[PBE0] RbGeBrI2 in Cm: calculated VBM–CBM gap = 2.04 eV
[PBE+D3(BJ)] ordered GaSe0.75S0.25, ultrathin sheet: calculated VBM–CBM gap = 2.02 eV
[AM05] barium lead phosphide (BaPbP) in P-6m2, in the unit cell of SrPbP: calculated VBM–CBM gap = 0.00 eV
[HSE06@PBE] beta-KBiS2, ordering with P2/m symmetry, 50% of pairs unlike: calculated VBM–CBM gap = 2.14 eV; vs experimental value: KBiS2 (R-3m): band gap 1.55 eV (powder, diffuse reflectance)
[LDA+U] hafnium vanadium titanium oxide (HfVTi2O8) in Cmmm, uniaxial strain ∥ [100]: +1.6%: calculated VBM–CBM gap = 1.04 eV
[LDA] rubidium sodium oxide (RbNaO) in P4/nmm: calculated VBM–CBM gap = 0.80 eV
[r2SCANh] lutetium gallium scandium oxide (Lu2GaScO6) in P-6m2: calculated VBM–CBM gap = 4.43 eV
[PBE] Cs2TiCl6 in Fm-3m, +0.75% shear strain between [110] and [001]: calculated VBM–CBM gap = 2.24 eV; vs experimental value: Cs2TiCl6 (Fm-3m): optical gap 2.54 eV (film, optical absorption onset)
[PBEsol] IrCoAl2 intermetallic in P4/mmm, uniaxial strain ∥ [110]: +2%: calculated VBM–CBM gap = 0.00 eV
[LDA] ZrSiC2 in P63mc, biaxially strained by +1% in the (0001) plane: calculated VBM–CBM gap = 0.82 eV
[PBEsol] platinum palladium nickel silicide (PtPd2Ni5Si8) in Pm, biaxially strained by -1.5% in the (100) plane: calculated VBM–CBM gap = 0.00 eV
[AM05] LaIrSi3 in I4mm, -1.5% biaxial strain in the (110) plane: calculated VBM–CBM gap = 0.00 eV; vs experimental value: unstrained LaIrSi3 (I4mm): band gap 0 eV (a metal, no gap)
[PBE] lithium copper oxide (LiCuO2) in C2/m, under 2.5 GPa: calculated VBM–CBM gap = 0.36 eV
[HSE06@PBE] K2SbNbO6 in P4/mmm: calculated VBM–CBM gap = 2.22 eV
[PBEsol] ordered ZrS1.25Se0.75, ultrathin sheet: calculated VBM–CBM gap = 0.62 eV
[PBEsol] CaCu3Zn2 intermetallic in Cmmm, biaxially strained by -3% in the (010) plane: calculated VBM–CBM gap = 0.00 eV
[HSE06@PBE] potassium lithium niobium oxide (KLiNb2O6) in R32, under 6 GPa: calculated VBM–CBM gap = 3.92 eV
[HSEsol] Cu2WS2Se2 in Fmm2, at 6 GPa: calculated VBM–CBM gap = 1.03 eV
[PBE] Sr2Fe2OS2F2 in I4/mmm, uniaxial strain ∥ [100]: +2%: calculated VBM–CBM gap = 0.00 eV
[r2SCAN+D3(BJ)] hexagonal CuS, uniaxial strain ∥ [0001]: +1.2%: calculated VBM–CBM gap = 0.00 eV
[HSE06] W3MoSe4Te3S in Pm, [100]–[010] shear strain: +1.12%: calculated VBM–CBM gap = 1.12 eV
[PBE0@PBE] Sn2CO6 in C2: calculated VBM–CBM gap = 4.27 eV
[PBE] ordered Hf0.125Ti0.875Si in Pm, uniaxial strain ∥ [100]: -0.8%: calculated VBM–CBM gap = 0.00 eV
[LDA] ordered ZnSe0.4Te0.6 in I-4m2: calculated VBM–CBM gap = 1.04 eV